Simulation summary

crystal	symmetry	system	functional	remark	result	measured
tetragonal Ti2MoSb	P4/mmm, No. 123	-	HSE06 hybrid DFT	-	mean density of states in a window of roughly ±0.4 eV centred on EF 0.495 states/eV per atom	-
Sc3As2	Pnma	Zn substituting for As (7-fold site), 1 in 16	r2SCAN meta-GGA	-	mean density of states in a window of roughly ±0.4 eV centred on EF 0.752 states/eV per atom	-
Sc10Sb3As3	P-62m	neutral Sc-on-As antisite, 32-atom cell	DFT-LDA	-	mean density of states in a window of roughly ±0.4 eV centred on EF 0.964 states/eV per atom	-
hexagonal YTaN2	P63/mmc, No. 194	lutetium replacing yttrium (Lu(Y)), substitution level 1/8	SCAN+rVV10	doubtful: it includes the strain energy of another functional's geometry	substitutional energy -0.24 eV	-
ordered In0.5Ga0.5As	-	thin film exposing the (110) face, approx. thickness 8 Å, Sb instead of the outermost As	HISS+SOC	-	computed band gap 1.25 eV	-
ZrTaNb2	P4/mmm	-	TPSS	-	mean density of states in a window of roughly ±0.4 eV centred on EF 1.498 states/eV per atom	-
monoclinic K5AuCl4	C2/m, No. 12	-	DFT (PBEsol)	-	V/N 31.5 Å³/atom	-
wurtzite-derived Zn3MoN4	-	-	HSE06 hybrid DFT	-	computed largest energy gap near the Fermi level 3.398 eV; computed energy gap between occupied and unoccupied states 3.398 eV	-
tetragonal ZrIn2Al	I4/mmm, No. 139	-	DFT (PBEsol)	-	formation energy -0.33 eV/atom	-
ordered BiSbSe1.5Te1.5	-	neutral antisite antimony on the tellurium sublattice (Sb(Te)) (6-fold site) in a sheet, 20-atom supercell	HISS	-	E_vac − E_VBM 5.63 eV	-
Zr3SiO8	I-42m	S substituting for O (4-fold site), 1 in 32	SevenNet-0 (machine-learned potential)	-	substitutional energy 4.17 eV	-
monoclinic TiCl3 (titanium trichloride)	C2/c, No. 15	-	r2SCAN+D3(BJ)	-	V/N 22.7 Å³/atom	volume 23.45 Å³/atom (diffraction)
wolframite-type InVO4	P2/c	(001) surface, 9.8 Å film	DFT (PBEsol)	-	surface formation energy 0.96 J m⁻²	-
Sc2PdSi2	-	thin film exposing the (100) face, ~13 Å thick, indexed on the ordered crystal's axes, outermost Sc replaced by Zr	rev-vdW-DF2	-	mean density of states in a window of roughly ±0.2 eV centred on EF 0.539 states/eV per atom	-
V7Mo2	C2/m	-	r2SCAN+rVV10	-	V/N 13.7 Å³/atom	-
SrCa3Ag2Pd2	P-4m2	-	DFT (PBEsol)	-	V/N 23.4 Å³/atom	-
tetragonal SrRuPF(100) surface	P4/nmm, No. 129	8.0 Å thick film	r2SCAN meta-GGA	-	electron work function 3.51 eV	-
rhombohedral Pd3Zn2Al2(0001) surface	R-3m, No. 166	20.4 Å thick film	WC	doubtful: it includes the strain energy of another functional's geometry	surface formation energy 1.45 J m⁻²	-
Co2Pd2PtMn4	C2/m	-	DFT (PBEsol)	doubtful	average nearest-neighbor distance ⟨dNN⟩ 2.464 Å	-
tetragonal Cu2SiTe4	P-42m, No. 111	antimony replacing copper (Sb(Cu)), substitution level 1/8	r2SCAN+SOC	-	mean density of states in a window of roughly ±0.4 eV centred on EF 0.508 states/eV per atom	-
rhombohedral Ca2BiTaO6	R-3, No. 148	tin replacing bismuth (Sn(Bi)), substitution level 1/4	MS-B86bl	doubtful	cell spin magnetic moment 0.407 μ_B; maximum site-projected spin moment 0.148 μ_B	-
Fe5Ga	C2/m	In substituting for Ga, 1 in 4	MACE-MPA-0 (machine-learned potential)	-	substitutional energy 1.42 eV	-
Ta2Nb2Ir	Fmmm	-	HSE06 hybrid DFT	-	computed band gap 0.00 eV	-
tetragonal Fe2Ni3Cu(101) surface	P4/mmm, No. 123	12.1 Å thick film	DFT (PBEsol)	-	total magnetic moment per atom 1.16 μ_B/atom	-